DFT results

We ran DFT-PBEsol on B2 AlCo (+4.5% [111] uniaxial strain, lateral dimensions fixed) and found that its avg. NN distance rNN is 2.457 angstrom, its minimum first-shell distance around Al is 2.457 angstrom and its longest Al–neighbour distance in the first coordination sphere is 2.555 angstrom.

We ran DFT-PBEsol on orthorhombic AuOTl (#67) (remark: without LO-TO splitting) and found that its highest-frequency Γ mode without LO–TO splitting is 613 cm^-1.

When orthorhombic Ag2AlCo2GaO6 (#25) (FM spin arrangement) is calculated with DFT-PBE, the density of states N(E) averaged over approximately EF ± 0.4 eV is 0.348 states/eV per atom, the spin polarization around the Fermi energy is -89.80 % and the highest spin magnetic moment among all atomic sites is 2.381 μ_B.

We ran PET-OMat-S (machine-learned potential) on orthorhombic NiScZn (#63) and found that its formation enthalpy is -0.5 eV/atom.

We ran DFT-r2SCAN on tetragonal HfO8Ti2Zr (#89) and found that its electron band mass is 3.29 m0.

When rock-salt CTa (#225) (+0.75% uniaxial strain parallel to [111]) is calculated with LAK, the density of states at the Fermi energy is 0.302 states/eV per atom and the mean carrier speed at the Fermi energy is 10.43 10⁵ m/s.

When trigonal MgSTe5Zn5 (#156) is calculated with DFT-PBEsol, the atomic volume is 27 Å^3/atom.

We ran MACE-MPA-0 (machine-learned potential) on rhombohedral Cd2Pb3S4Se (#160) and found that its formation enthalpy is -0.5 eV/atom.

We ran SevenNet-l3i5 (machine-learned potential) on Zr2HfCN2 (I4/mmm) and found that its atomic volume is 12 Å^3/atom.

When rhombohedral Ga2InLuO6 (#146) (-0.8% (0001) biaxial strain) is calculated with PBEsol+D3, the calculated minimum direct band gap is 2.548 eV.

When tetragonal Li3Sb (#123) is calculated with DFT (LDA), the formation enthalpy is -0.5 eV/atom.

We ran DFT-r2SCAN on SnGe (P-3m1) and found that its atomic volume is 29 Å^3/atom.

When bct Sn (#139) is calculated with DFT-PBE, the density of states N(E) averaged over approximately EF ± 0.4 eV is 0.536 states/eV per atom.

We ran DFT (LDA) on rhombohedral Pb4Se7Sn3 (#166) (R-3m configuration, 14% heteroatomic pairs) and found that its atomic volume is 27 Å^3/atom.

When hexagonal CoCr6Cu (#187) is calculated with DFT-r2SCAN (remark: doubtful: it includes the strain energy of another functional's geometry), the formation enthalpy is 0.6 eV/atom.

We ran SevenNet-l3i5 (machine-learned potential) on hexagonal GaInO3 and found that its Voigt–Reuss–Hill shear modulus is 70.39 GPa, its isotropic Young's modulus in the Voigt–Reuss–Hill (VRH) scheme is 185.0 GPa, its Poisson's ratio (Hill) is 0.314, its vL (polycrystal) is 6.352 km/s, its polycrystalline shear wave velocity is 3.306 km/s and its Debye temperature ΘD from the average sound velocity is 481.2 K.

When tetragonal AlMo2 (#139) is calculated with DFT-r2SCAN, the atomic volume is 15 Å^3/atom.

We ran PET-OMAD-S (machine-learned potential) on tetragonal FO2Ta (#123) (+1.5% uniaxial strain parallel to [110]) and found that its strain energy is 2.132 meV per atom and its longitudinal stress in uniaxial tension (+) or compression (−) is 3.086 GPa.

We ran PET-OMat-S (machine-learned potential) on orthorhombic CoCuNb (#74) (+1.6% (001) biaxial strain, out-of-plane dimension fixed) and found that its strain energy is 8.310 meV per atom and its avg. in-plane stress (+ = tension) is 6.045 GPa.

We ran MACE-MPA-0 (machine-learned potential) on rhombohedral Mg3O4Zn (#166) (+1% uniaxial strain parallel to [11-20]) and found that its atomic volume is 10 Å^3/atom.

We ran DFT-PBE on rhombohedral AlGaSb2 (#160) (+0.5% (0001) biaxial strain) and found that its atomic volume is 30 Å^3/atom.

We ran DFT-PBE on trigonal Al3AsSb2 (#156) (+3% uniaxial strain parallel to [11-20]) and found that its mean lateral strain ε_lat is -0.724 %.

When trigonal GeSi3 (#156) (+0.8% uniaxial strain parallel to [0001]) is calculated with DFT-PBEsol, the strain energy is 0.751 meV per atom and the longitudinal stress in uniaxial tension (+) or compression (−) is 1.495 GPa.

We ran PET-OMat-S (machine-learned potential) on tetragonal CoFe2Ni2Pt5 (#99) and found that its second-order elastic constant C44 is 105.3 GPa.

When VSe2 (Pa-3) (at 3 GPa) is calculated with WC, the net magnetic moment μ is 0.9 μ_B/atom.

When rhombohedral FeO3Zr (#148) is calculated with PBE+U, the formation enthalpy is -2.9 eV/atom.

We ran DFT-r2SCAN on orthorhombic Mo3Nb (#65) and found that its density of states N(E) averaged over approximately EF ± 0.2 eV is 0.472 states/eV per atom and its mean carrier speed at the Fermi energy is 7.441 10⁵ m/s.

We ran DFT-PBEsol on orthorhombic Li3O4V (#31) and found that its lattice parameter along the a axis is 6.294 angstrom, its b-axis lattice constant is 5.423 angstrom, its lattice parameter c is 4.922 angstrom, its theoretical density is 2.683 g/cm³ and its avg. NN distance rNN is 1.805 angstrom. As measured, it has a = 6.336, b = 5.456, c = 4.96 Å (powder X-ray diffraction, on the paper's own axes).

When trigonal N6Ta5W (#162) is calculated with DFT-PBE, the formation enthalpy is -0.8 eV/atom.

When cubic BiFeO3 is calculated with DFT-PBEsol, the atomic volume is 11 Å^3/atom. As measured, BiFeO3 (R3c) has a volume of 12.46 Å³/atom (298 K, diffraction).

When monoclinic Mo2S7SeW2 (#6) (-1% uniaxial strain parallel to [010]) is calculated with PET-OMAD-S+D3(BJ) (machine-learned potential), the strain energy is 1.271 meV per atom and the longitudinal stress in uniaxial tension (+) or compression (−) is -2.382 GPa.

When orthorhombic HfO4Si (#65) is calculated with SevenNet-l3i5 (machine-learned potential), the atomic volume is 10 Å^3/atom. In the lab, HfO4Si (I41/amd) shows a volume of 10.73 Å³/atom (diffraction).